Computed values

With vdW-DF-cx, we obtain for MnCl2 (C2/m) a max. atomic spin moment m$_s$ of 4.566 Bohr magnetons.

With MACE-MPA-0 (machine-learned potential), we obtain for Nb$_3$Ru$_2$Al$_7$ (#69) an atomic volume of 16 Å³/atom.

With DFT (PBEsol), we obtain for hafnium disilicide (#70) a calculated electronic band gap of 0.0 eV. As measured, HfSi2 (Cmcm) has a band gap of 0 eV (metallic, no gap).

With DFT-LDA, we obtain for R-Nb2O5 (C2/m) an atomic volume of 13 Å³/atom. When Nb2O5 (C2/m) is measured, the volume is 14.64 Å³/atom (diffraction).

Calculations on a sheet of BiSc3Se2Te4 with HSE06 hybrid DFT yield a calculated minimum vertical band gap of 1.441 eV.

With HSE06@PBE, we obtain for GeSiN$_2$O (#8) (under uniaxial strain of +2.4% in the [001] direction) a calculated electronic band gap of 5.0 eV.

Calculations on wurtzite AlSb (P63mc) (-1.5% biaxial strain in the (0001) plane) with DFT (PBEsol) yield a minimum optical phonon frequency ω$_{min}$ at the Γ point (imaginary modes negative) of 43.08 1/cm.

With DFT (PBE), we obtain for Ta$_5$NbN$_6$ (#8) (under uniaxial strain of -2% in the [010] direction) a cell parameter a of 10.51 Å, a cell parameter along the b axis of 5.730 Å, a lattice constant c of 5.257 Å, a D$_{calc}$ of 13.10 g/cm³, a mean nearest-neighbour (NN) spacing of 2.091 Å and a min. N–1NN distance of 2.055 Å.

Calculations on O1-nickel(IV) oxide with PBE+D3(BJ) yield an atomic volume of 10 Å³/atom.

With DFT (PBEsol), we obtain for NiCu$_5$ (#12) (biaxially strained by -2% in the (001) plane) an atomic volume of 11 Å³/atom.

Calculations on strontium aluminum niobate (#123) with SevenNet-l3i5 (machine-learned potential) yield a C$_{44}$ of 96.30 GPa, a VRH Poisson's ratio of 0.250, a longitudinal sound velocity v$_l$ (polycrystalline) of 7.485 km/s, a transverse elastic wave velocity in the polycrystal of 4.322 km/s and an elastic Debye temperature θ$_D$ of 615.6 K.

With DFT (PBE), we obtain for a sheet of BiIn2SbTe6 (-2% uniaxial strain along a shortest lattice vector) (remark: doubtful: the gap is so narrow that the bands may be inverted) a hole effective mass m$_h$* harmonically averaged over directions of 0.470 m0.

Calculations on AgTiS$_2$ (#160) (constrained to the AgZrS$_2$ lattice) with r2SCAN meta-GGA yield a calculated electronic band gap of 0.0 eV.

With DFT-LDA, we obtain for ordered NbSe$_{1.25}$Te$_{0.75}$ (#156) (remark: doubtful) an average DOS within approximately ±0.4 eV of the Fermi level of 0.779 states/eV per atom.

With DFT (PBEsol), we obtain for FeNiB (#46) (biaxially strained by +2.4% in the (001) plane) an atomic volume of 9 Å³/atom.

Calculations on AlB$_3$N$_4$ (#12) with HSE06@PBE yield a calculated minimum vertical band gap of 4.478 eV.

With PW91, we obtain for WVC$_2$ (#25) an average DOS within approximately ±0.2 eV of the Fermi level of 0.727 states/eV per atom and a mean magnitude of the group velocity on the Fermi surface of 2.991 10⁵ m/s.

Calculations on In2BSb3 (P-3m1) (-2% biaxial strain in the (11-20) plane) with DFT (PBEsol) yield a calculated electronic band gap of 0.0 eV.

With PET-OMat-S (machine-learned potential), we obtain for copper disulphide (#205) (Pbca prior to optimization) (remark: doubtful: it includes the strain energy of another functional's geometry) a relative total energy (Pa-3 phase taken as zero) of 0.08 meV per atom.

With DFT (PBE), we obtain for Ni$_2$AuSn (#123) (biaxially strained by +2.4% in the (001) plane) an average DOS within approximately ±0.2 eV of the Fermi level of 0.547 states/eV per atom, a mean magnitude of the group velocity on the Fermi surface of 3.954 10⁵ m/s, a strain energy E$_s$ of 3.978 meV per atom and a mean in-plane normal stress in the tension-positive convention of 1.680 GPa.

With DFT (PBEsol), we obtain for cubic perovskite SnHfO$_3$ (3 GPa) a cell parameter a of 4.073 Å, a D$_{calc}$ of 8.486 g/cm³, a mean nearest-neighbour (NN) spacing of 2.205 Å, a min. Hf–1NN distance of 2.036 Å, a maximum first-shell bond length around hafnium of 2.036 Å and a relative volume change of -1.579 %.

With DFT (PBE), we obtain for AuLi$_3$Se$_2$ (#67) (remark: doubtful) a hole effective mass m$_h$* harmonically averaged over directions of 1.990 m0.

Calculations on caustic soda (#160) (sheared by +1.5% between the [0001] and [11-20] axes) with AM05 yield a strain energy E$_s$ of 0.182 meV per atom and a tangential stress of 0.381 GPa.

Calculations on Tl$_6$ClBr$_5$ (#12) with HSE06@PBE yield a calculated minimum vertical band gap of 2.488 eV.